Crystal; Space group; Case; Theory; Remark; Result; lab value
GaAlIn2Sb4; Cm; -; HISS+SOC; -; "calculated lowest direct bandgap 0.821 eV; hole eff. mass (directional harmonic avg.) 0.107 m_e"; -
orthorhombic lead(II) bromide; -; -; HSE; -; calculated lowest direct bandgap 4.215 eV; band gap 4.23 eV (from exciton spectrum)
ordered K0.4Li0.6I; C2/m, #12; under +3.6% shear between [001] and [010]; DD-RSH-CAM+SOC; -; calculated lowest direct bandgap 5.812 eV; -
ordered MgS0.25Se0.75; Pm-3m, #221; at 6 GPa; DD-PBE0; -; calculated lowest direct bandgap 3.042 eV; -
CsRbTe2; Pmc21; +2% biaxial strain in the (001) plane; r²SCAN; -; calculated lowest direct bandgap 1.435 eV; -
hafnium diselenide (HfSe2); R-3m, #166; at 4 GPa; MS2; doubtful: the gap is so narrow that the bands may be crossed or inverted; calculated lowest direct bandgap 1.428 eV; HfSe2 (1T, P-3m1) at ambient pressure: smallest direct gap 2.02 eV (reflectivity)
Al7P2As5; R3m, #160; -; HSE; -; calculated lowest direct bandgap 2.975 eV; -
PbZn4S2Se3; R3m, #160; constrained to the HgZn4S2Se3 lattice; GGA-PBEsol; -; calculated lowest direct bandgap 1.295 eV; -
KLaZr2O6; P4/mmm, #123; -; mBEEF; -; calculated lowest direct bandgap 3.792 eV; -
ScNaTe2; P-421m, #113; constrained to the ScAgTe2 lattice; HSE; -; calculated lowest direct bandgap 1.269 eV; -
Rb3GaP2O8; C2/m, #12; -; HSE; -; calculated lowest direct bandgap 6.446 eV; -
aluminum antimonide (AlSb); -; -3.6% biaxial strain in (001), no Poisson relaxation; DD-RSH-CAM; -; calculated lowest direct bandgap 2.588 eV; unstrained AlSb (zincblende, F-43m): smallest direct gap 2.22 eV
Zn2GaPN4; I-4, #82; +2% (001) biaxial strain; optPBE-vdW; -; calculated lowest direct bandgap 2.678 eV; -
CdHg2ZnTe4; P3m1; -; HSE; -; "calculated lowest direct bandgap 0.652 eV; hole eff. mass (directional harmonic avg.) 0.137 m_e"; -
Ga4Al3Sb7; R3m, #160; -; GGA-PBEsol; -; calculated lowest direct bandgap 0.356 eV; -
ordered Sc0.5Al0.5N; R3m, #160; +3% biaxial strain in (0001), no Poisson relaxation; HSE; -; calculated lowest direct bandgap 4.255 eV; -
Li2TlBiBr6; R-3, #148; -; GAM; -; calculated lowest direct bandgap 2.872 eV; -
ordered AlAs0.5Sb0.5; P-4m2, #115; +1.2% (001) biaxial strain; HSE; -; "calculated lowest direct bandgap 1.348 eV; strain energy 2.318 meV/atom; direction-averaged in-plane stress σip (positive for tension) 1.180 GPa"; -
ordered Ga0.75Al0.25N; I-42m, #121; +2.4% (001) biaxial strain; TASK; -; calculated lowest direct bandgap 3.288 eV; Ga0.75Al0.25N (alloy, P63mc): band gap 3.95 eV (film, 106 nm, 300 K, spectroscopic ellipsometry)
strontium selenide (SrSe); R3m, #160; constrained to the SrS lattice; HSE; -; calculated lowest direct bandgap 3.652 eV; unstrained SrSe (Fm-3m): smallest direct gap 4.47 eV (single crystal, optical spectra)
InB3N4; P-43m, #215; +2% (111) biaxial strain; GFN1-xTB (tight binding); -; calculated lowest direct bandgap 3.550 eV; -
NiO2F2; P-1, #2; ε_[010] = -1.2%, uniaxial; MS-B86bl; -; calculated lowest direct bandgap 1.098 eV; -
CaZnHg4Se4Te2; Cm, #8; at 4 GPa; r²SCAN; -; calculated lowest direct bandgap 0.670 eV; -
SrCd2TeO6; R-3, #148; -; DD-r2SCANH; -; calculated lowest direct bandgap 4.468 eV; -